{"formula": "SnGeO4", "sg": "P2/c", "xc": "DFT (PBE)", "shortest interatomic distance [Å]": 1.890}
{"formula": "TiSiC2", "sg": "P3m1", "case": "Si-site Sb (site 1 of 2), site fraction 1/8", "xc": "HSE06 hybrid DFT", "remark": "doubtful", "total spin magnetic moment of the cell [μ_B]": 0.500, "largest single-site spin moment (m_max) [μ_B]": 0.056}
{"formula": "Ta2TiVC4", "sg": "C2/m", "xc": "DFT (PBEsol)", "DOS near E_F (about ±0.2 eV) [states/eV per atom]": 0.413}
{"formula": "SnO (tin(II) oxide)", "sg": "Pbcm", "case": "2D sheet, N = 2 layers", "experiment": "SnO (P4/nmm): ionisation energy 4.65 eV (film, p-type, measured in air, photoelectron spectroscopy in air)", "xc": "vdW-DF-cx", "valence band maximum below the vacuum level [eV]": 4.86}
{"formula": "CuFe3", "sg": "Pm-3m", "xc": "r2SCAN meta-GGA", "DOS near E_F (about ±0.4 eV) [states/eV per atom]": 0.771, "electron spin polarization in an energy window around E_F [%]": -63.34, "largest single-site spin moment (m_max) [μ_B]": 2.718}
{"formula": "Cd2ZnTe3", "sg": "I-4m2", "case": "(100) surface, 9.1 Å film", "xc": "PBE+D3(BJ)", "calculated energy band gap [eV]": 1.62}
{"formula": "rutile-type vanadium difluoride", "case": "(001) face, d_slab = 4.9 Å", "xc": "PBE+U", "largest single-site spin moment (m_max) [μ_B]": 2.669}
{"formula": "Mn2IrPt", "sg": "C2/m", "case": "(001) surface, 4.3 Å film", "xc": "r2SCAN meta-GGA", "remark": "not the ground state", "DOS near E_F (about ±0.2 eV) [states/eV per atom]": 0.844, "electron spin polarization in an energy window around E_F [%]": 29.22, "largest single-site spin moment (m_max) [μ_B]": 3.840}
{"formula": "GaBP2", "sg": "Pmc2_1", "xc": "PET-MAD-S 1.6 (machine-learned potential)", "volume per atom [Å^3/atom]": 15.6}
{"formula": "4H-zinc monosulfide", "case": "neutral vacant Zn site (site 1 of 2), 32-site supercell", "xc": "DFT (PBE)", "average outward displacement of the defect's nearest neighbors [Å]": -0.018, "maximum displacement of a host atom from its unrelaxed position [Å]": 0.059}
{"formula": "L10 PdNi", "sg": "P4/mmm", "xc": "PET-OMat-S (machine-learned potential)", "remark": "without LO-TO splitting", "highest-frequency Γ mode without LO–TO splitting [cm⁻¹]": 239}
{"formula": "Rh2CuSe4", "sg": "I4_1/amd", "case": "neutral vacant Cu site, 28-site supercell", "xc": "DFT (PBEsol)", "DOS near E_F (about ±0.4 eV) [states/eV per atom]": 0.500}
{"formula": "LiCl (lithium chloride)", "sg": "P6_3mc", "case": "(11-20) face, d_slab = 7.9 Å", "experiment": "bulk LiCl (Fm-3m): band gap 9.4 eV", "xc": "vdW-DF-cx", "calculated smallest valence-to-conduction band gap at the same k-point [eV]": 5.955}
{"formula": "MgZnO2", "sg": "P-4m2", "experiment": "Mg0.5Zn0.5O (alloy): band gap 4.5 eV (film)", "xc": "HSE06 hybrid DFT", "calculated energy band gap [eV]": 3.67}
{"formula": "PbCO3 (lead(II) carbonate)", "case": "slab model of the (010) surface, ~8 Å thick, outermost O replaced by Se", "xc": "DFT (PBEsol)", "valence band maximum below the vacuum level [eV]": 5.13}
{"formula": "WNbS4", "case": "neutral vacant S site (next to 2 Nb and 1 W) in a sheet, 36-site supercell", "xc": "DFT-LDA", "vertical height h between the lowest and highest atoms [Å]": 3.187, "average outward displacement of the defect's nearest neighbors [Å]": 0.000, "maximum displacement of a host atom from its unrelaxed position [Å]": 0.090}
{"formula": "V2CO2", "sg": "I-4m2", "case": "2D sheet, N = 3 layers", "xc": "DFT-LDA", "magnetic moment [μB/atom]": 0.11}
{"formula": "InTe (indium(II) telluride)", "sg": "R3m", "case": "2D sheet, N = 3 layers", "experiment": "InTe (P63/mmc): band gap 2.1 eV (film, 1 layer, scanning tunnelling spectroscopy)", "xc": "HSE06@PBE", "calculated smallest valence-to-conduction band gap at the same k-point [eV]": 1.230}
{"formula": "FeC2N2S2", "sg": "C2/m", "case": "2D sheet, 1-layer", "xc": "rev-vdW-DF2", "average distance from each atom to its closest neighbor [Å]": 1.424, "vertical height h between the lowest and highest atoms [Å]": 3.338, "lattice parameter a [Å]": 3.600, "cell length b [Å]": 10.51}
{"formula": "Ga4Sr", "sg": "I4/mmm", "case": "(100) face, d_slab = 8.8 Å", "xc": "DFT (PBE)", "remark": "doubtful", "DOS near E_F (about ±0.2 eV) [states/eV per atom]": 0.380}
{"formula": "CdSnO3 (cadmium metastannate)", "sg": "C2/m", "xc": "SevenNet-0 (machine-learned potential)", "volume per atom [Å^3/atom]": 14.2}
{"formula": "GaIn5Te2Se4", "sg": "Cm", "case": "2D sheet, N = 2 layers", "xc": "HSE06@PBE", "calculated smallest valence-to-conduction band gap at the same k-point [eV]": 1.435}
{"formula": "HfTiN2", "sg": "P4/mmm", "xc": "r2SCAN meta-GGA", "incompressibility [GPa]": 282}
{"formula": "Zn5MgO6", "sg": "R3", "xc": "DFT (PBE)", "lattice parameter a [Å]": 5.693, "cell length c [Å]": 15.86}
{"formula": "Ta2NbC3", "sg": "C2/m", "xc": "DFT (PBEsol)", "volume per atom [Å^3/atom]": 11.0}
{"formula": "SnGeS2", "case": "2D sheet", "xc": "PW91", "valence band maximum below the vacuum level [eV]": 4.99}
{"formula": "Au2Al", "case": "(110) film, about 9 Å thick, with Hf for the outermost Al", "xc": "DFT (PBE)", "DOS near E_F (about ±0.2 eV) [states/eV per atom]": 0.435}
{"formula": "Ti2CN", "sg": "R-3m", "case": "neutral Ti vacancy, 28-atom cell, from the pure elements", "xc": "DFT (PBEsol)", "formation energy E_f [eV]": 6.17}
{"formula": "Cu4AgZr", "sg": "F-43m", "case": "neutral Zr-on-Cu antisite, 24-site supercell", "xc": "DFT (PBEsol)", "DOS near E_F (about ±0.4 eV) [states/eV per atom]": 0.475}
{"formula": "ZrTiO4 (zirconium titanate)", "sg": "I-4m2", "experiment": "ZrTiO4 (alloy, Pbcn): band gap 3.65 eV (diffuse reflectance at room temperature)", "xc": "HSE06 hybrid DFT", "calculated energy band gap [eV]": 3.80}
{"formula": "KLiNb2O6", "sg": "C2", "xc": "DFT (PBEsol)", "remark": "doubtful", "ΔE_f [eV atom⁻¹]": -2.60}
{"formula": "NiPdFe", "sg": "Imm2", "xc": "DFT (PBEsol)", "magnetic moment [μB/atom]": 1.23}